First-principles data

CsRbLa$_2$O$_4$ (P$\bar{6}$m2) | GW (G₀W₀@r2SCAN) | calculated lowest direct bandgap: 4.456 eV
Ta7In (Cmmm), at 3 GPa | PBEsol | cell volume per atom: 17.8 A^3/atom
Ca$_3$TiN$_3$ (Cmcm) | PBEsol+DMFT | largest long-lived d-shell local moment in the paramagnetic state: 0.238 Bohr magnetons | largest instantaneous d-shell magnetic moment: 1.461 Bohr magnetons | quasiparticle mass renormalisation: 1.360
NbW3S7Se (P3m1), at 2 GPa | rev-vdW-DF2 | cell volume per atom: 17.9 A^3/atom
PbHgSe$_2$ (Pmc2$_1$) | GLLB-SC (remark: doubtful) | effective mass of electrons: 0.54 m_0
KMgBiI$_6$ (P312), +1% biaxial strain in the (0001) plane | PBEsol | strain energy E$_s$: 0.651 meV per atom | average in-plane stress (tensile positive): 0.249 GPa
SrLaAsSe (P2/m) | r²SCAN | cell volume per atom: 30.5 A^3/atom
H$_4$CdO$_2$F$_2$ (C2/m) | r²SCAN | calculated lowest direct bandgap: 4.591 eV
ZrPd$_2$Cu (I4/mmm), -4.5% biaxial strain in the (110) plane | PBEsol | cell volume per atom: 14.5 A^3/atom
CoNi$_{12}$Cu$_3$ (P4/mmm) | r²SCAN | polycrystalline shear wave velocity: 3.174 km/s | Debye temperature (elastic): 479.9 K
AlIrNiGa (F-43m) | PBEsol+DMFT | largest long-lived d-shell local moment in the paramagnetic state: 0.103 Bohr magnetons | largest instantaneous d-shell magnetic moment: 0.973 Bohr magnetons | quasiparticle mass renormalisation: 1.179
LiNaAl$_2$Se$_4$ (Pmm2) | r²SCAN | total-energy difference E − E(ordered I$\bar{4}$2m): -1.685 meV per atom
As$_2$S$_2$Se (R3m), on the lattice of Sb2S2Se | r2SCAN+D3(BJ) | calculated lowest direct bandgap: 0.774 eV
Ti$_6$AlInN$_2$ (P4/mmm) | PBEsol | reflectivity R(λ = 589 nm): 55.94 % | n(589 nm): 4.383 | imaginary part of the refractive index at 589 nm: 3.288 | n(193 nm): 1.375 | imaginary part of the refractive index at 193 nm: 2.520
Sc3Ga (I4/mmm) | PBEsol | formation energy: -0.30 eV atom⁻¹
RhCo6Pt (P-6m2) | rVV10 | magnetization M: 1.40 Bohr magnetons per atom
BaLi$_2$Ga (R$\bar{3}$m), on the lattice of BaCu2Ga | TM | near-Fermi-level density of states (DOS, window half-width ≈ 0.2 eV): 0.617 states/eV per atom | average Fermi velocity: 4.322 10⁵ m/s
NbS2 (P-6m2) | rev-vdW-DF2 | cell volume per atom: 20.7 A^3/atom
Sn (Pm-3m) | r²SCAN (remark: doubtful) | average Fermi velocity: 13.52 10⁵ m/s | second-order elastic constant C$_{11}$: 129.8 GPa | second-order elastic constant C$_{12}$: 14.28 GPa
La$_2$Ti$_2$O$_5$Se$_2$ (I4/mmm) | HSE06 | calculated energy band gap: 1.31 eV
ZnS$_2$C$_2$Se$_6$F$_6$ (R$\bar{3}$), at 2 GPa | r2SCAN+D3(BJ) | length of lattice vector a: 5.977 Å | cell length c: 29.18 Å | calculated density: 4.090 g/cm³ | mean nearest-neighbor separation: 1.895 Å | shortest S–neighbor distance in the first coordination shell: 1.829 Å | maximum first-shell S–neighbour separation r$_{max}$: 1.829 Å
Fe7Si (I4/mmm) | PBEsol | length of lattice vector a: 3.940 Å | cell length c: 11.06 Å | calculated density: 8.101 g/cm³ | mean nearest-neighbor separation: 2.397 Å [experimental value: Fe7Si (phase not stated): density = 7.49 g/cm³ (initial density of shock-wave samples)]
4H-tin(IV) sulfide, at 4 GPa | r2SCAN+D3(BJ) | relative change in volume ΔV/V$_0$: -9.049 %
Zn$_2$GaSn (Pmma) | LDA (remark: doubtful) | near-Fermi-level density of states (DOS, window half-width ≈ 0.2 eV): 0.352 states/eV per atom
Sc$_9$Al$_3$O$_2$ (P$\bar{3}$m1), -2.4% uniaxial strain along [11-20] | PBEsol | cell volume per atom: 17.6 A^3/atom
phosphorus pentaiodide (P4/nmm), at 2 GPa | rev-vdW-DF2 | cell volume per atom: 35.4 A^3/atom
BaGd2S3 (C2/m) | PBEsol | calculated density: 6.352 g/cm³ | mean nearest-neighbor separation: 2.834 Å | length of lattice vector a: 6.976 Å | cell parameter along the b axis: 4.015 Å | cell length c: 10.23 Å | lattice angle β of the conventional cell: 90.06 °
iron(II) pyrophosphate (C2/m) | TASK | magnetization M: 0.73 Bohr magnetons per atom
RhCu3 (I4/mmm), +2.4% shear strain between [100] and [001] | SevenNet-0 (machine-learned potential) | strain energy E$_s$: 1.891 meV per atom | shear stress: 1.970 GPa
Cd4ZnSe5 (I-4), -3.6% biaxial strain in the (001) plane, other dimensions held | r²SCAN | harmonic average of the effective mass of holes over crystal directions: 0.250 m_0 | strain energy E$_s$: 29.45 meV per atom | average in-plane stress (tensile positive): -4.881 GPa
Y$_4$CoCuS$_2$ (Amm2) | SevenNet-0 (machine-learned potential) (remark: without LO-TO splitting) | top zone-centre optical mode: 249 cm^-1
C$_2$H$_2$N$_4$O$_{12}$ (P2$_1$/c) | r2SCAN+D3(BJ) | cell volume per atom: 11.2 A^3/atom [experimental value: volume = 11.43 Å³/atom (173 K, diffraction)]